Simulation summary

Crystal, Symmetry, Case, Method, Result, measured
BaPbZr2O6, P4/mmm, -, PET-OMAD-S (machine-learned potential), volume 14.4 Å³ per atom, -
SnGeSi10, Cm, +2.25% shear strain between [001] and [010], mBJ, calculated smallest direct gap 1.012 eV, -
3R-TaS2, R3m, at 2 GPa, r2SCAN+rVV10, calculated band gap 0.00 eV, -
Ga4PBi2Sb, I-42m, -, PET-MAD-S 1.6 (machine-learned potential), volume 27.9 Å³ per atom, -
2H-molybdenum(IV) telluride, P6_3/mmc, +3.6% uniaxial deformation along [1-100], rVV10, lattice constant a 3.689 Å; lattice constant c 14.11 Å; density 7.172 g/cm³; mean distance to the nearest neighbour 2.766 Å; shortest distance from Mo to its first shell of neighbours 2.766 Å; longest distance from Mo to its first shell of neighbours 2.795 Å, "unstrained MoTe2 (2H, P63/mmc): a = 3.53, c = 13.96 Å; unstrained MoTe2 (hexagonal, P63/mmc): density 7.7 g/cm³ (298 K)"
ordered LiCl0.8Br0.2, I4/mmm, at 12 GPa, GGA-PBEsol, change in volume -19.94 %, -
rock-salt barium monoselenide, -, +2.4% isotropic strain within the (001) plane, rev-vdW-DF2, volume 38.0 Å³ per atom, unstrained BaSe (Fm-3m): volume 35.94 Å³/atom (diffraction)
Tm2NdCo9Ga6, P6/mmm, -, GGA-PBE, energy of formation -0.36 eV per atom, -